Computed values

[PBE+D3(BJ)] Ga2SeS (P-6m2): volume per atom = 22.9 Å^3/atom
[PET-OMat-S (machine-learned potential)] hexagonal Mo₂WN₃ (P6̄m2), (112̄0)-plane biaxial strain: +1%: volume per atom = 10.2 Å^3/atom
[PET-OMat-S (machine-learned potential)] hexagonal AlYO₃ (P6₃/mmc): volume per atom = 12.0 Å^3/atom; vs measured: volume 12.34 Å³/atom (diffraction)
[GGA-PBEsol] cubic MoMnBa₂O₆ (Fm3̄m), (001)-plane biaxial strain: +4.5%: volume per atom = 13.6 Å^3/atom; vs measured: unstrained MoMnBa2O6 (Fm-3m): volume 13.69 Å³/atom (diffraction)
[GGA-PBE] tetragonal NiFeO₂ (P4/mmm): volume per atom = 9.6 Å^3/atom
[PET-OMat-S (machine-learned potential)] CaCdZnS3 (P3m1), -1% biaxial strain in the (0001) plane: volume per atom = 25.4 Å^3/atom
[SevenNet-0 (machine-learned potential)] T-CuLa₂O₄ (I4/mmm), (001)-plane biaxial strain: +3%: volume per atom = 14.1 Å^3/atom; vs measured: unstrained CuLa2O4 (Cmce): volume 13.63 Å³/atom (diffraction)
[GGA-PBE] trigonal CuAl₂ (P3̄m1): volume per atom = 14.8 Å^3/atom; vs measured: CuAl2 (I4/mcm): volume 14.96 Å³/atom (diffraction)
[GGA-PBEsol] monoclinic AgLiSe (P2₁), (001)-plane biaxial strain: +1.5%: volume per atom = 18.4 Å^3/atom
[PET-MAD-S 1.6 (machine-learned potential)] rhombohedral Al₂CuAg (R3m), (112̄0)-plane biaxial strain: -1%: volume per atom = 15.0 Å^3/atom
[SevenNet-l3i5 (machine-learned potential)] rock-salt RbBr (Fm-3m), -1% biaxial strain in the (001) plane: volume per atom = 43.0 Å^3/atom; vs measured: unstrained RbBr (Fm-3m): volume 40.65 Å³/atom (diffraction)
[GFN1-xTB (tight binding)] rhombohedral TiSi₄C₅ (R3m): volume per atom = 11.3 Å^3/atom